formula & symmetry & system & theory & remark & result & measured \\
\hline
CoO$_{6}$RuV$_{2}$ & R3 & +2% (0001) biaxial strain, out-of-plane dimension fixed & rSCAN & doubtful & density of states within about 0.2 eV of the Fermi level 0.500 states/eV per atom; spin polarisation near the Fermi level 100 %; largest spin moment on one atom 2.560 μB & - \\
Al$_{2}$RhRu & Fm$\bar{3}$m & - & MS2 & - & density of states within about 0.2 eV of the Fermi level 0.252 states/eV per atom; mean Fermi velocity 9.025 10⁵ m/s & - \\
rock-salt niobium nitride & - & - & PBE & - & density of states within about 0.2 eV of the Fermi level 0.497 states/eV per atom; mean Fermi velocity 8.303 10⁵ m/s; shear modulus (Hill average) 135.0 GPa; Young's modulus (Hill average) 353.6 GPa; elastic constant C11 655.9 GPa; elastic constant C12 135.5 GPa & shear modulus = 165 GPa (Voigt average of elastic constants measured by neutron scattering), Young's modulus = 400 GPa (sound velocity), C11 = 608 GPa (295 K, neutron scattering), C12 = 134 GPa (295 K, neutron scattering) \\
HfNbO₄ & P-4m2 & biaxially strained by +1% in the (001) plane & rev-vdW-DF2 & doubtful: the average over energy may be far from the value at the Fermi level itself, and can even change the other way & density of states within about 0.2 eV of the Fermi level 0.651 states/eV per atom & - \\
AuGaTe$_{2}$ & P4/nmm & - & PBEsol & - & density of states within about 0.2 eV of the Fermi level 0.419 states/eV per atom & - \\
AuCa$_{2}$S$_{4}$Sb & Pmmm & pressurized to 1.5 GPa & PBEsol & - & density of states within about 0.2 eV of the Fermi level 0.117 states/eV per atom & - \\
Ru & Fm-3m & - & r²SCAN & - & density of states within about 0.2 eV of the Fermi level 1.033 states/eV per atom; mean Fermi velocity 7.111 10⁵ m/s; shear modulus (Hill average) 202.3 GPa; Young's modulus (Hill average) 504.7 GPa; elastic constant C11 510.6 GPa; elastic constant C12 244.3 GPa & Ru (P63/mmc): Young's modulus = 414 GPa (annealed); Ru (hcp, P63/mmc): shear modulus = 173 GPa (298 K, annealed) \\
LaRu3Si2 & P6/mmm & - & rVV10 & - & density of states within about 0.2 eV of the Fermi level 0.928 states/eV per atom & - \\
nickel selenide & Fm$\bar{3}$m & - & PBEsol & - & density of states within about 0.2 eV of the Fermi level 0.726 states/eV per atom; mean Fermi velocity 7.063 10⁵ m/s & - \\
IrPt2PdSi4 & Pm & +2% biaxial strain in the (001) plane, other dimensions held & r²SCAN & - & density of states within about 0.2 eV of the Fermi level 0.237 states/eV per atom; mean in-plane stress, positive in tension 7.879 GPa & - \\
1T-tantalum diselenide & P$\bar{3}$m1 & - & LDA & - & density of states within about 0.2 eV of the Fermi level 0.492 states/eV per atom; mean Fermi velocity 5.665 10⁵ m/s & - \\
NiAs-type molybdenum mononitride & P6$_{3}$/mmc & - & PBE & - & density of states within about 0.2 eV of the Fermi level 0.466 states/eV per atom; mean Fermi velocity 7.078 10⁵ m/s & - \\
Cd$_{3}$Ni$_{3}$Te$_{4}$ & Pm & - & r²SCAN & - & density of states within about 0.2 eV of the Fermi level 0.453 states/eV per atom & - \\
CeLaCo₂Si₂ & P4mm & biaxially strained by +1% in the (001) plane & LDA & doubtful & density of states within about 0.2 eV of the Fermi level 1.529 states/eV per atom; spin polarisation near the Fermi level -30.82 % & - \\
Al$_{3}$IrMn$_{3}$Sn & P$\bar{6}$m2 & -1.6% biaxial strain parallel to (0001) & PBE & doubtful & density of states within about 0.2 eV of the Fermi level 0.667 states/eV per atom; spin polarisation near the Fermi level -14.41 % & - \\
TaNbS2Te2 & P-6m2 & - & revTPSS & - & density of states within about 0.2 eV of the Fermi level 1.076 states/eV per atom & - \\